Calculations on cubic Ca2NiPd (Fm-3m) (on the lattice of Ca2PtPd) with PBEsol (remark: doubtful) yield a net moment of 0.00 μB per atom.
With r2SCAN, we obtain for tetragonal Cs4TlBr5 (I4) a volume of 46.6 Å³ per atom.
When TiGe2 (Fddd) is measured, the volume is 15.97 Å³/atom (diffraction). Calculations on tetragonal TiGe2 (titanium digermanide) (I4/mmm) with SOGGA11 yield a volume of 17.0 Å³ per atom.
With PET-OMat-S (machine-learned potential), we obtain for tetragonal FePt2Ni (P4/mmm) (+1% biaxial strain in the (001) plane, other dimensions held) an energy relative to the unstrained cell of 3.389 meV/atom and a mean in-plane stress, positive in tension of 4.019 GPa.
Calculations on orthorhombic KLiCu2Br4 (I222) with optB88-vdW yield an energy of formation of -1.19 eV per atom.
With PBEsol, we obtain for cubic MgSnF6 (magnesium hexafluorostannate) (Fm-3m) a Poisson's ratio (Hill average) of 0.291, a longitudinal speed of sound in a polycrystal of 6.128 km/s, a transverse speed of sound in a polycrystal of 3.329 km/s and an elastic Debye temperature of 444.2 K.
With PBEsol, we obtain for tetragonal CdCN2 (cadmium carbodiimide) (I-42d) (-1.5% biaxial strain in the (100) plane) a computed band gap of 2.56 eV.
Calculations on rhombohedral Lu2OSeF2 (R-3m) with SevenNet-l3i5 (machine-learned potential) yield a volume of 14.8 Å³ per atom.
With r2SCAN, we obtain for orthorhombic Pd3Ag (Cmmm) a volume of 15.4 Å³ per atom.
Calculations on tetragonal Nb2Cr (I4/mcm) with MACE-MPA-0 (machine-learned potential) yield a shear modulus (Hill average) of 45.39 GPa, a Young's modulus (Hill average) of 125.3 GPa, an elastic constant C11 of 223.4 GPa, an elastic constant C12 of 120.2 GPa, an elastic constant C13 of 168.8 GPa and an elastic constant C33 of 228.4 GPa.
With HSE06, we obtain for BaHfP2O8 (P-3m1) a computed band gap of 6.29 eV.
With r²SCAN+rVV10, we obtain for monoclinic Ge2STeSe2 (Cm) (remark: doubtful) a hole mass (harmonic mean over directions) of 1.659 m_e.
With r2SCAN, we obtain for tetragonal V4PdSi5 (P4/mmm) an energy of formation of -0.19 eV per atom.
Calculations on orthorhombic ZrMo3CN3 (Amm2) (on the lattice of ZrNb3CN3) with LDA yield a density of states within about 0.2 eV of the Fermi level of 0.660 states/eV per atom.
With PBEsol, we obtain for monoclinic Li2AuCoO4 (Pm) a density of 6.022 g/cm³, a mean distance to the nearest neighbour of 1.906 Å, a lattice constant a of 3.235 Å, a lattice constant b of 5.545 Å, a lattice constant c of 5.379 Å and a β of the conventional cell of 107.5 °.
With HSE06, we obtain for magnetite (triiron tetraoxide) (Fd-3m) (at 20 GPa) a density of states within about 0.4 eV of the Fermi level of 0.191 states/eV per atom and a spin polarisation near the Fermi level of -100 %.